Computed values

compound; space group; case; experiment; method; remark; result
CrInO3; R3c; -; -; PBE; -; "unit-cell parameter a 5.306 angstrom; c lattice constant 13.85 angstrom; crystallographic density Dx 6.337 g cm⁻³; average nearest-neighbor distance ⟨dNN⟩ 2.019 angstrom; minimum distance from O to its nearest neighbors 1.992 angstrom; distance from O to its farthest first-shell neighbor 2.290 angstrom"
InMo3Te3; P6_3/m; ε_biax = +3% in the (0001) plane; -; r2SCAN; -; volume 27.7 Å^3/atom
Al2CuTi; Imm2; -; -; EAM (force field); doubtful: it relaxed to a cell whose proportions differ from the given one's by over 8%; volume 16.0 Å^3/atom
In2ScYN4; P2/m; -0.5% [100] uniaxial strain; -; PBEsol; -; "distance from Y to its farthest first-shell neighbor 2.338 angstrom; average lateral strain 0.133 %"
tetragonal InLiO2; -; ε_biax = +3% in the (001) plane; unstrained InLiO2 (I41/amd): a = 4.312, c = 9.342 Å (single crystal, diffraction); PBEsol; -; "unit-cell parameter a 4.469 angstrom; c lattice constant 8.907 angstrom; crystallographic density Dx 5.741 g cm⁻³; average nearest-neighbor distance ⟨dNN⟩ 2.163 angstrom; minimum distance from Li to its nearest neighbors 2.236 angstrom; distance from Li to its farthest first-shell neighbor 2.315 angstrom"
SnIn3Cu2Ni2; Pmm2; -; -; PET-OMat-S (machine-learned potential); -; "G_Hill 25.35 GPa; Young's modulus (Voigt–Reuss–Hill average) 69.05 GPa"
BAlNP; R3m; biaxially strained by +2% in the (0001) plane, cell otherwise fixed; -; PBEsol; -; calculated min. direct gap 1.476 eV
CdHgS2; P-4m2; -; -; HSE06@PBE; -; calculated min. direct gap 1.187 eV
Ga6TeSe2S3; -; sheet, +1.6% uniaxial strain along a shortest lattice vector; -; optB88-vdW; doubtful; electron affinity 4.22 eV
Au2InAlSb4; P222; -; -; PBEsol; -; "crystallographic density Dx 9.082 g cm⁻³; average nearest-neighbor distance ⟨dNN⟩ 2.804 angstrom; unit-cell parameter a 3.125 angstrom; b-axis lattice constant 7.705 angstrom; c lattice constant 7.767 angstrom; mean Au-site bond distance (CN = 6) 2.896 angstrom"
Sn2Ge2SSe3; Pm; -; -; rev-vdW-DF2; -; calculated bandgap 0.57 eV
B1 NaF; -; -2% [110] uniaxial strain; -; vdW-DF-cx; -; "energy relative to the unstrained structure 1.161 meV atom⁻¹; σ (uniaxial, tension positive) -1.408 GPa"